## ScLiSeTe in P3m1, no. 156
PET-MAD-S 1.6 (machine-learned potential) results
lowest optical phonon at the zone centre (negative if imaginary): 93.56 cm⁻¹
mean lattice thermal conductivity at 300 K: 6.293 W/(m K)
lattice thermal conductivity across the c axis at 300 K: 7.831 W/(m K)
lattice thermal conductivity along the c axis at 300 K: 3.217 W/(m K)
mean lattice thermal conductivity at 300 K with a single isotope of each element: 6.410 W/(m K)

## CoNi2Ga in P4/mmm
DFT (PBEsol) results
volume: 11.0 Å³/atom

## WSeTe in Pm, no. 6
HSE06+D3(BJ) results
formation energy: -0.36 eV/atom

## Rh4CuAl5 in P4/mmm
DFT (PBEsol) results
elastic constant C33: 285.2 GPa
elastic constant C44: 117.4 GPa
Poisson's ratio (Hill average): 0.273
longitudinal speed of sound in a polycrystal: 6.532 km/s
transverse speed of sound in a polycrystal: 3.650 km/s
elastic Debye temperature: 513.3 K

## SnZnBeSiP4 in I-4, no. 82
PET-MAD-S 1.6 (machine-learned potential) results
elastic constant C44: 65.01 GPa
Poisson's ratio (Hill average): 0.235
longitudinal speed of sound in a polycrystal: 6.310 km/s
transverse speed of sound in a polycrystal: 3.713 km/s
elastic Debye temperature: 454.9 K

## CuIrTi in Cmcm, no. 63, at 7.5 GPa
HSEsol results
calculated band gap: 0.00 eV

## CuNi2Ru in P-6m2, no. 187
DFT (r2SCAN) results
calculated band gap: 0.00 eV

## ZrAs (zirconium monoarsenide) in R3m, no. 160
DFT (PBEsol) results
calculated band gap: 0.00 eV
observed: ZrAs (P63/mmc): band gap 0 eV (metallic, no gap)

## epsilon-InAu3, -0.75% biaxial strain in the (001) plane
DFT (r2SCAN) results
remark: without LO-TO splitting
highest zone-center phonon frequency: 158 cm-1

## Pb6STe5 in P-3m1, no. 164
DFT (PBEsol) results
volume: 32.0 Å³/atom

## Al5Mo3 in Cmmm, no. 65
DFT (r2SCAN) results
volume: 15.0 Å³/atom

## SnCdGe2P4 in I-4, no. 82
PET-OMat-S (machine-learned potential) results
elastic constant C11: 80.30 GPa
elastic constant C12: 49.92 GPa
elastic constant C13: 41.56 GPa
elastic constant C33: 36.26 GPa
elastic constant C44: 6.62 GPa

## LiHSe (lithium hydroselenide) in Amm2, no. 38
rev-vdW-DF2 results
volume: 17.9 Å³/atom

## WRuCoPt in Pmmm
PBEsol+SOC results
density of states within about 0.2 eV of the Fermi level: 0.782 states/eV per atom
largest spin moment on one atom: 0.473 μB
largest orbital moment on one atom, in size: 0.008 μB

## GaRb4I5 in I4, no. 79
MACE-MPA-0 (machine-learned potential) results
shear modulus (Hill average): 4.36 GPa
Young's modulus (Hill average): 11.39 GPa
elastic constant C11: 20.12 GPa
elastic constant C12: 5.75 GPa
elastic constant C13: 4.04 GPa
elastic constant C33: 19.90 GPa

## AcRbSe2 in P6_3/mmc, no. 194
r²SCAN+D4 results
volume: 36.3 Å³/atom